{"formula": "Tl2S5", "sg": "C2/m", "xc": "PET-MAD-S 1.6 (machine-learned potential)", "bulk modulus K [GPa]": 24}
{"formula": "tetragonal CoPt4Fe5", "sg": "P4/mmm", "xc": "r2SCAN", "bulk modulus K [GPa]": 214}
{"formula": "SrMg2Au2In2", "sg": "R-3m", "xc": "PET-MAD-S 1.6 (machine-learned potential)", "bulk modulus K [GPa]": 49}
{"formula": "VSi2", "sg": "I4/mmm", "xc": "PET-OMat-S (machine-learned potential)", "bulk modulus K [GPa]": 168, "observed": "VSi2 (P6222): bulk modulus 167.2 GPa (single crystal, Hill average of measured single-crystal elastic constants)"}